DFT results

Q: What does HSE06+D3 give for monoclinic C₆H₈N₈O₈ (space group C2/m) (at 3 GPa)?
A: The unit cell dimension a is 12.03 Å, the cell length b is 9.628 Å, the cell length c is 4.955 Å, the mass per unit volume is 2.061 g/cc, the mean distance to the closest neighbouring atom is 1.194 Å and the shortest N–neighbor distance in the first coordination shell is 1.013 Å.
Experiment gives C6H8N8O8 (C2/m) a = 12.194, b = 9.883, c = 5.213 Å (294 K, X-ray diffraction, on the paper's own axes).